Computed values

YCoNi4Si3 (Cmcm) was studied in DFT-r2SCAN, where its calculated VBM–CBM gap equals 0.00 eV.
Within r²SCANh, BPS$_4$ (P$\bar{4}$n2) is found to have a calculated lowest direct bandgap of 3.24 eV, a mass density of 2.34 g/cm3 and an energy above the convex hull of competing phases of 34 meV/atom. Experiment gives BPS4 (alloy, Ibam) a band gap of 3.3 eV (UV-vis-NIR spectroscopy). Experiment gives BPS4 (α, orthorhombic, I222) a density of 2.12 g/cm³ (calculated from measured lattice parameters, X-ray).
KAuSn (P6$_3$/mmc) was studied in DFT-PBE, where its average volume per atom equals 33.8 Å³ per atom.
Within r²SCAN+rVV10, V(OH)Cl·2H2O (Cm) is found to have a mass density of 2.45 g/cm3 and an E$_{coh}$ per atom of 3.91 eV per atom.
Tl$_2$Ba$_2$O$_5$ (Pnma) was studied in DFT-r2SCAN, where its calculated lowest direct bandgap equals 0.77 eV.
NaAg$_2$BiF$_6$ (P2$_1$/c) was studied in DFT-r2SCAN, where its total magnetic moment per atom equals 0.00 μ_B/atom.
CsFe2Te3 (Cmcm) was studied in r²SCAN+rVV10, where its maximum magnetic moment on an individual atom equals 3.21 Bohr magnetons, its magnetic polarization J equals 0.00 T and its energetic preference for ferromagnetism over the lowest-lying alternative ordering equals -325 meV per magnetic atom.
Lu$_7$P$_3$S$_6$ (P$\bar{3}$1m) (spin-paired calculation) was studied in DFT-r2SCAN, where its formation energy per atom equals -2.11 eV per atom.
Within DFT-PBE, KOCN (Ima2) is found to have an average volume per atom of 17.1 Å³ per atom.
Within DFT-r2SCAN, PaNiPt$_2$ (Cmcm) is found to have a total magnetic moment per atom of 0.00 μ_B/atom.
Hg2CdTe3 (Cmc21) was studied in DFT-HSE06, where its calculated VBM–CBM gap equals 0.52 eV.
LiClO3 (P1) was studied in DFT-r2SCAN, where its calculated VBM–CBM gap equals 3.65 eV.
Within r²SCAN+rVV10, AgNiCl$_4$ (P$\bar{1}$) is found to have a total magnetic moment per atom of 0.00 μ_B/atom.
Within DFT-r2SCAN, LuB (Fm$\bar{3}$m) is found to have a formation energy per atom of 0.18 eV per atom.
BaFe2S3 (Cmcm) was studied in r²SCAN+rVV10, where its total magnetic moment per atom equals 0.00 μ_B/atom.
HoTiSi (P4/nmm) was studied in DFT-r2SCAN (remark: 4f moments left out), where its maximum magnetic moment on an individual atom equals 0.67 Bohr magnetons, its magnetic polarization J equals 0.09 T, its absolute DOS spin polarization at E$_F$ equals 29 % and its energetic preference for ferromagnetism over the lowest-lying alternative ordering equals 30 meV per magnetic atom. In the lab, it shows an ordered moment of 9.4 μB (for Ho, 2 K, neutron powder diffraction).
Within DFT-r2SCAN, W$_2$Ni$_6$Be$_3$ (I4/mmm) is found to have a mass density of 10.78 g/cm3, an energy above the convex hull of competing phases of 61 meV/atom, an E$_{coh}$ per atom of 5.24 eV per atom and an electronic DOS g(E$_F$) of 0.57 per eV per atom.
Within r²SCAN+rVV10, Cs3Y2Br9 (P-3m1) is found to have a formation energy per atom of -2.16 eV per atom.
Within DFT-PBE, Rb$_3$BiBr$_6$ (P2$_1$/c) is found to have a mass density of 3.69 g/cm3, an energy above the convex hull of competing phases of 5 meV/atom and an E$_{coh}$ per atom of 2.72 eV per atom. In experiments on Rb3BiBr6 (phase not stated), the density is 4.19 g/cm³ (single crystal).
Within DFT-PBE, TiTa2Ir5 (P4/mmm) is found to have a mass density of 18.53 g/cm3, an energy above the convex hull of competing phases of 74 meV/atom, an E$_{coh}$ per atom of 7.91 eV per atom and an electronic DOS g(E$_F$) of 0.86 per eV per atom.
GaHfSe$_3$ (P3m1) was studied in r²SCAN+rVV10, where its total magnetic moment per atom equals 0.00 μ_B/atom.
Within r²SCAN+U, Mn$_2$F$_5$ (P$\bar{1}$) is found to have an average volume per atom of 12.5 Å³ per atom.
Ta$_5$Ge$_2$C$_3$ (R$\bar{3}$m) was studied in DFT-PBE, where its formation energy per atom equals -0.49 eV per atom.
Within optB86b-vdW, BiCuSBr$_2$ (Cmcm) is found to have a total magnetic moment per atom of 0.00 μ_B/atom.
Within DFT-r2SCAN, CeYb$_4$O$_5$ (I4/m) is found to have an average volume per atom of 14.1 Å³ per atom.
MnPd$_3$O$_4$ (Pm$\bar{3}$n) was studied in r²SCAN+U, where its formation energy per atom equals -0.94 eV per atom.
Within DFT-HSE06, Fe2OCl4 (C2/m) is found to have a maximum magnetic moment on an individual atom of 3.60 Bohr magnetons and a magnetic polarization J of 0.00 T.
NbMn$_6$Ge$_6$ (Immm) was studied in DFT-r2SCAN, where its formation energy per atom equals -0.16 eV per atom.
Sr$_2$MnRuO$_6$ (I4/m) was studied in DFT-r2SCAN (remark: the magnetic order is undecided), where its maximum magnetic moment on an individual atom equals 3.06 Bohr magnetons, its magnetic polarization J equals 0.00 T, its absolute DOS spin polarization at E$_F$ equals 0.0 % and its energetic preference for ferromagnetism over the lowest-lying alternative ordering equals -95 meV per magnetic atom.
Within G0W0@r²SCAN, TaOF$_3$ (P2$_1$) (start: r²SCAN) is found to have a minimum direct G0W0 band gap (r2SCAN starting point) of 7.38 eV and a ΔE$_g$ (direct minus fundamental, G0W0 from r²SCAN) of 0.11 eV.
Within DFT-PBE, BaAu$_2$ (P6/mmm) is found to have a bulk modulus B$_0$ of 45 GPa.
Within r²SCAN+U, TiNbO$_4$ (I4$_1$md) is found to have an average volume per atom of 11.4 Å³ per atom.